DFT results

With DFT-HSE06, we obtain for tetragonal MoB (-0.8% biaxial strain in the (100) plane) a calculated energy band gap of 0.00 eV. In experiments on unstrained MoB (α, I41/amd), the band gap is 0 eV (metallic, no gap). Calculations on trigonal HfZr₄S₃Se₇ (No. 156) with PBEsol0 yield a calculated energy band gap of 1.59 eV. Calculations on tetragonal Li₄Cu (No. 139) with DFT-HSE06 yield a calculated energy band gap of 0.00 eV. Calculations on cubic NaAg₃ZrSe₄ (No. 215) with r2SCAN+rVV10 yield a calculated energy band gap of 1.54 eV. With CAM-B3LYP, we obtain for Hg3Mg3Se5Te (P3m1) a calculated energy band gap of 3.18 eV. With DFT-HSE06, we obtain for tetragonal Y₂PtIn (No. 123) a calculated energy band gap of 0.00 eV. With revPBE0, we obtain for hexagonal GaN (No. 194) a calculated energy band gap of 3.43 eV. In the lab, GaN (wurtzite, P63mc) shows a band gap of 3.3 eV. Calculations on rhombohedral Zr₂InN (No. 166) with DFT (LDA) yield a calculated energy band gap of 0.00 eV. Calculations on orthorhombic Sc₂S₃ (No. 62) with DFT-PBEsol (remark: doubtful: the gap is so narrow that the bands may be crossed or inverted) yield a calculated energy band gap of 0.12 eV. When Sc2S3 (Fddd) is measured, the optical gap is 2.53 eV (at an unstated temperature, by diffuse reflectance, on a powder). With HSE06@PBE, we obtain for fluorite-type SrCl₂ (No. 225) a calculated energy band gap of 6.69 eV. In the lab, it shows a band gap of 7.5 eV (Cl K and L2). Calculations on tetragonal Sn₂Si₃C₄Ge (No. 119) with DFT-HSE06 yield a calculated energy band gap of 0.00 eV. With DFT-HSE06, we obtain for cubic LiScPtSi (No. 216) (+2% biaxial strain in the (001) plane) a calculated energy band gap of 1.52 eV. With WC, we obtain for zircon-type ZrSiO₄ a calculated energy band gap of 4.68 eV. Measurements on ZrSiO4 (I41/amd) find a band gap of 7.1 eV (estimate from synchrotron-excited luminescence spectra). Calculations on cubic ordered Zr₀.₅Ti₀.₅Cl₃ (No. 225) with DFT-PBEsol (remark: not the ground state) yield a calculated energy band gap of 0.00 eV. With DFT-HSE06, we obtain for SiGe3 (R3m) (-3% biaxial strain in the (0001) plane) a calculated energy band gap of 0.76 eV. Calculations on orthorhombic TiSn₃O₈ (No. 21) with DFT-HSE06 yield a calculated energy band gap of 4.40 eV.